Calculated properties

With PBE, we obtain for Pb₂ZrNbO₆ (P4mm, no. 99) (ε_biax = +2.4% in the (001) plane, all other strains zero) a computed E_g of 0.00 eV.

Calculations on TiRuO4 (P-421m) (+0.5% uniaxial strain along [001]) with r2SCAN yield a computed E_g of 0.00 eV.

Calculations on orthorhombic MgGeN₂ with GLLB-SC yield a m_h* (harmonic average over directions) of 0.709 m_e.

Calculations on MgSbF₅ (P2₁/c, no. 14) (ε_biax = +1.6% in the (010) plane, all other strains zero) with LDA yield a strain energy of 2.167 meV atom⁻¹ and a ⟨σ_∥⟩ (tension positive) of 1.650 GPa.

Calculations on YAlO₃ (R3̄c, no. 167) (uniaxial strain ∥ [0001]: -2.4%) with PBEsol yield an atomic volume of 9.9 Å3/atom. In the lab, unstrained YAlO3 (P63/mmc) shows a volume of 12.34 Å³/atom (diffraction).

With PBEsol, we obtain for Co₃NiCu₃Zn (P6̄m2, no. 187) a magnetic moment per atom of 0.62 μB per atom.

Calculations on bcc In with PET-MAD-S 1.6 (machine-learned potential) yield a C11 of 28.28 GPa, a C12 of 37.74 GPa and a C44 of 3.83 GPa.

With EAM (force field), we obtain for Cu (Fd-3m) a structural energy difference ΔE relative to the hcp phase of 142.2 meV atom⁻¹.

With r2SCAN, we obtain for Mg₅ZnO₆ (Cmmm, no. 65) (remark: doubtful: it includes the strain energy of another functional's geometry) a heat of formation of -2.80 eV/atom.

With MACE-MPA-0 (machine-learned potential), we obtain for ordered Hf₀.₂₅Zr₀.₇₅O₂ (C222, no. 21) a heat of formation of -3.56 eV/atom.

Calculations on anatase-type SnO₂ with PW91 yield a C33 of 163.1 GPa, a C44 of 28.95 GPa, a Poisson's ratio (Voigt–Reuss–Hill average) of 0.354, a longitudinal sound speed in the polycrystalline material of 5.604 km s⁻¹, a transverse elastic wave velocity in the polycrystal of 2.661 km s⁻¹ and an elastic-constant Debye temperature T_D of 363.4 K. As measured, SnO2 (P42/mnm) has a Poisson's ratio of 0.29 (single crystal, Voigt-Reuss-Hill average of ultrasonic elastic constants) and a Debye temperature of 570 K. As measured, SnO2 (cassiterite, P42/mnm) has a longitudinal speed of sound of 6.95 km/s (mean value for mineral). As measured, SnO2 (rutile, P42/mnm) has a transverse speed of sound of 3.84 km/s.

With GLLB-SC, we obtain for ordered Ge₀.₅Si₀.₅O₂ (Pmn2₁, no. 31) an effective mass of electrons of 0.43 m_e.

With r2SCAN, we obtain for Ru₉Rh (P6̄m2, no. 187) (biaxial ε_∥ = -3%, (0001) plane) an atomic volume of 13.0 Å3/atom.

Calculations on ordered Mg₀.₅Zn₀.₅O (P3m1, no. 156) (biaxial ε_∥ = -2.25%, (0001) plane) with PBEsol yield a low-frequency dielectric constant of 7.3.

With PET-OMAD-S (machine-learned potential), we obtain for Ag₂O (Fm3̄m, no. 225) an atomic volume of 14.9 Å3/atom. Measurements on Ag2O (Pn-3m) find a volume of 17.98 Å³/atom (diffraction).

Calculations on Ge7Si (P3m1) with revTPSS (remark: doubtful: the gap is so narrow that the bands may be crossed or inverted) yield a computed E_g^dir of 0.115 eV.